Computed values

DD-RSH-CAM run on tetragonal SrHfO3 (space group I4/mcm), biaxially strained by +1% in the (001) plane finished: calculated band gap = 6.93 eV; vs experimental value: unstrained SrHfO3 (cubic perovskite, Pm-3m): band gap 6.1 eV
MGGAC run on Al2BiSbO8 (space group Cmmm) finished: calculated band gap = 1.78 eV
r²SCAN run on BaPdInZn2 (space group I4mm), with the lattice vectors of BaPdInSn2 finished: calculated band gap = 0.00 eV
PBEsol+DMFT run on PtFe2Pd (space group P4/mmm) finished: calculated band gap = 0.00 eV
GGA-PBEsol run on SrLaNaSSe2 (space group Cmcm) finished: calculated band gap = 1.63 eV
evGW0@r2SCAN run on ordered Cd0.25Hg0.25Zn0.5Se (space group I-4) finished: calculated band gap = 1.48 eV
r²SCAN run on CaGaAlSe2S2 (space group P21), biaxially strained by +1.6% in the (010) plane finished: calculated band gap = 1.73 eV
HSE run on TaMo3 (space group Immm), shear strain of +3% between the [010] and [001] directions finished: calculated band gap = 0.00 eV
HSE run on In2BiTe (space group R-3m) finished: calculated band gap = 0.00 eV
GW (G0W0 from PBE) run on NaLiZnS2 (space group P3m1) finished: calculated band gap = 3.47 eV; vs experimental value: NaLiZnS2 (alloy, P-3m1): band gap 3.41 eV (UV-Vis transmission)
LAK run on Ca3Zn3Bi2SbH3 (space group R3) finished: calculated band gap = 1.12 eV
r²SCAN run on CsN2 (space group I4/mmm) finished: calculated band gap = 0.00 eV
PBE0 run on Sn2Bi2STe4 (space group P-3m1) finished: calculated band gap = 1.30 eV
GLLB-SC run on Ga2S2Te (space group I41md), +1.5% strain applied along the [100] axis finished: calculated band gap = 3.51 eV
GGA-PBEsol run on Mg2CoZnCu2 (space group C2/m) finished: calculated band gap = 0.00 eV
MS-B86bl run on ordered Mg0.5Zn0.5O (space group R3m) finished: calculated band gap = 1.82 eV; vs experimental value: Mg0.5Zn0.5O (alloy): band gap 4.5 eV (film, metastable solid solution)